Calculated properties

Within DFT (PBEsol), monoclinic Ga1 Mn3 [Pm] (biaxial ε_∥ = -0.75%, (001) plane) is found to have a volume of 11.6 Å³/atom.
Within PW91, B2 CoAl [Pm-3m] is found to have a density of states within about 0.2 eV of the Fermi level of 0.430 states/eV per atom, a mean Fermi velocity of 2.850 10⁵ m/s, a shear modulus (Hill average) of 107.9 GPa, a Young's modulus (Hill average) of 270.0 GPa, an elastic constant C11 of 280.2 GPa and an elastic constant C12 of 131.0 GPa. In experiments on CoAl (Pm-3m), the Young's modulus is 300 GPa.
Within LAK, tetragonal Ba2 O6 Ti1 V1 [P4/mmm] (under uniaxial strain of +3% in the [001] direction) is found to have a density of states within about 0.2 eV of the Fermi level of 0.151 states/eV per atom, a spin polarisation near the Fermi level of 100 % and a largest spin moment on one atom of 1.062 μB.
Within DFT (PBE), MgCdZnS3 [P3m1] is found to have a density of 3.581 g/cm³, a mean distance to the nearest neighbour of 2.429 Å, a lattice constant a of 4.018 Å, a lattice constant c of 19.79 Å and a mean distance from the S site to its 4 nearest neighbours of 2.467 Å.
orthorhombic Ba1 O6 Sr1 Zr2 [Pmm2] (biaxial ε_∥ = +1.5%, (001) plane) was studied in HSEsol, where its calculated band gap equals 4.56 eV.
trigonal Hg1 S1 Se1 Zn1 [P3m1] (biaxial ε_∥ = -1%, (112̄0) plane) was studied in Stillinger-Weber (force field), where its volume equals 23.5 Å³/atom.
tetragonal Hg1 K2 O2 [I4/mmm] ([110] axis strained by +1%, remaining dimensions unchanged) was studied in DFT (PBEsol), where its calculated smallest direct gap equals 2.177 eV.
Within PET-OMat-S (machine-learned potential), orthorhombic Co3 Fe2 Ni3 [Pmmm] (under uniaxial strain of +1.2% in the [100] direction) is found to have a volume of 11.0 Å³/atom.
Within DFT (LDA), sphalerite ZnSe is found to have a volume of 22.2 Å³/atom. As measured, it has a volume of 22.55 Å³/atom (diffraction).
PtS [P42/mmc] (-1.5% biaxial strain in the (100) plane) was studied in GFN1-xTB (tight binding), where its lowest optical phonon at the zone centre (negative if imaginary) equals 76.32 cm⁻¹.
Within DFT (LDA), gamma'-MoC is found to have a density of states within about 0.2 eV of the Fermi level of 0.328 states/eV per atom.
tetragonal Si9 Sn1 [I4̄] was studied in DFT (PBEsol), where its hole mass (harmonic mean over directions) equals 0.205 m_e.